Calculated properties

C4Mg3Ru (space group Immm) | PET-OMat-S (machine-learned potential) | mean atomic volume 11 Å3/atom
Ni3Ga4 (space group C2/m) | PBEsol | mean atomic volume 14 Å3/atom; vs expt.: Ni3Ga4 (Ia-3d): volume 13.27 Å³/atom (diffraction)
AlAs2Ga (space group P4/mmm) | PBE | mean atomic volume 19 Å3/atom
Ge2HfSn (space group R3m) | PBE | mean atomic volume 29 Å3/atom